[GGA-PBEsol] titanium mononitride, -0.75% (001) biaxial strain: volume per atom = 9 Å³ per atom; vs experiment: unstrained TiN (Fm-3m): volume 9.49 Å³/atom (diffraction)
[PET-MAD-S 1.6 (machine-learned potential)] orthorhombic MgPb2S2Se (space group Immm), -3.6% (001) biaxial strain: volume per atom = 23 Å³ per atom
[PET-OMat-S (machine-learned potential)] cubic Ti3Ag (space group Pm-3n): volume per atom = 17 Å³ per atom; vs experiment: Ti3Ag (P4/mmm): volume 17.31 Å³/atom (diffraction)
[r²SCAN] monoclinic Sr2HfRuO6 (space group C2/m), +1.5% (001) biaxial strain: volume per atom = 13 Å³ per atom
[SevenNet-0 (machine-learned potential)] tetragonal Ba2SnZrO6 (space group P4/mmm): volume per atom = 15 Å³ per atom
[rigid-ion Morse (force field)] Sr2SnZrO6 (space group Amm2): volume per atom = 14 Å³ per atom
[GGA-PBE] Ca2MgPdCu (space group Imm2): volume per atom = 23 Å³ per atom
[revPBE] B2 NiMn, -4.5% strain applied along the [111] axis: volume per atom = 12 Å³ per atom; vs experiment: unstrained NiMn (Pm-3m): volume 13.23 Å³/atom (diffraction)
[Tersoff (force field)] 4H-SiC (space group P63mc), +3.6% biaxial strain in the (0001) plane: volume per atom = 11 Å³ per atom; vs experiment: unstrained SiC (R3m): volume 10.33 Å³/atom (diffraction)
[GGA-PBE] trigonal niobium subcarbide (space group P-3m1), -0.75% strain applied along the [11-20] axis: volume per atom = 14 Å³ per atom
[GGA-PBEsol] Ca3AsBi (space group Pm-3m): volume per atom = 32 Å³ per atom
[PET-OMat-S (machine-learned potential)] hexagonal Nb2FeCo3 (space group P63/mmc): volume per atom = 13 Å³ per atom
[GGA-PBEsol] monoclinic Cs4N3Cl3 (space group Cm): volume per atom = 36 Å³ per atom
[SevenNet-0 (machine-learned potential)] monoclinic Pd3Ni5 (space group Pm): volume per atom = 13 Å³ per atom
[GGA-PBEsol] HfZrCN (space group R3m), -1.5% biaxial strain in the (0001) plane: volume per atom = 12 Å³ per atom
[GGA-PBEsol] rhombohedral La2Ni7 (space group R-3m), +2% (0001) biaxial strain: volume per atom = 15 Å³ per atom; vs experiment: unstrained La2Ni7 (P63/mmc): volume 15.12 Å³/atom (diffraction)
[MACE-MPA-0 (machine-learned potential)] orthorhombic Ni2SiGe (space group Pmc21): volume per atom = 13 Å³ per atom
[GFN1-xTB (tight binding)] trigonal GaAl5P3As3 (space group P3m1): volume per atom = 22 Å³ per atom
[GGA-PBEsol] orthorhombic Zn3Al2Ge3N8 (space group Cmm2), +0.75% (001) biaxial strain: volume per atom = 11 Å³ per atom
[MACE-MPA-0 (machine-learned potential)] orthorhombic Ta6NbC7 (space group Immm), +0.5% (001) biaxial strain: volume per atom = 11 Å³ per atom
[PBE+D3(BJ)] orthorhombic diindium tritelluride (space group Immm): volume per atom = 30 Å³ per atom; vs experiment: In2Te3 (F-43m): volume 35.18 Å³/atom (diffraction)
[GGA-PBEsol] NiAs-type titanium monoarsenide (space group P63/mmc), +1.6% (0001) biaxial strain: volume per atom = 17 Å³ per atom
[GGA-PBEsol] orthorhombic MnFe2Pt3Ni6 (space group Pmm2): volume per atom = 12 Å³ per atom
[GFN1-xTB (tight binding)] trigonal W3MoS4Se4 (space group P3m1), -3% (0001) biaxial strain: volume per atom = 17 Å³ per atom